Computed values

| Compound | Case | Functional | Total magnetic moment per atom [μB per atom] | measured |
|---|---|---|---|---|
| Heusler TaCo2Al | uniaxially strained by -2.25% along [110], zero transverse strain | HSE06 | 0.50 | unstrained TaCo2Al (Fm-3m): saturation moment per atom = 0.375 μB |